DFT results

Compound	Space group	Case	Functional	Remark	Result	measured
GeAl2ZrO6	P-3m1	-	MACE-MPA-0 (machine-learned potential)	doubtful: it relaxed to a cell whose proportions differ from the given one's by over 8%	c44 90.93 GPa; ν (Hill average) 0.327; polycrystalline longitudinal elastic wave velocity v_l 7.158 km s⁻¹; transverse acoustic velocity v_T in polycrystalline form 3.630 km s⁻¹; Debye temperature derived from elastic moduli 543.8 K	-
Be4CsP2As	P4/mmm, No. 123	-	r2SCAN	-	electron effective mass m* 0.36 m_0	-
La2OSe2	Ibam, No. 72	-	MACE-MPA-0 (machine-learned potential)	-	formation enthalpy -2.65 eV/atom	-
V3TaHf2C4	C2, No. 5	-	PBEsol	doubtful: it relaxed to a cell whose proportions differ from the given one's by over 8%	volume 12.3 Å³/atom	-
Cd2Pb4Se5Te	P-3m1, No. 164	+1.5% biaxial strain in (0001), no Poisson relaxation	DSH	-	calculated lowest direct bandgap 0.799 eV	-
zinc-blende ZnS	F-43m, No. 216	(110) in-plane biaxial strain of +2%	r2SCAN	-	volume 20.0 Å³/atom	unstrained ZnS (F-43m): volume = 19.09 Å³/atom (diffraction)
RhSrSi3	I4mm, No. 107	-	PBEsol	-	volume 17.7 Å³/atom	-
InGaB2N4	R3m	-	LDA	-	direction-averaged hole mass m_h (harmonic mean) 0.556 m_0	-
AlWO4	Cmmm, No. 65	(001) in-plane biaxial strain of +2%	HSE06	-	wavenumber of the lowest-lying optical phonon at the Brillouin zone centre (negative if imaginary) 181.9 cm^-1	-
InAlCl6	C2	-0.5% biaxial strain in the (001) plane	r2SCAN+D3(BJ)	-	ΔE vs. the undeformed cell 0.299 meV per atom; ⟨σ_∥⟩ (tension positive) -0.396 GPa	-
Ni3RuY4	P4/mmm, No. 123	-	rev-vdW-DF2	-	volume 19.0 Å³/atom	-
Ti2MgCaO6	R3, No. 146	-	PBEsol	-	volume 11.0 Å³/atom	-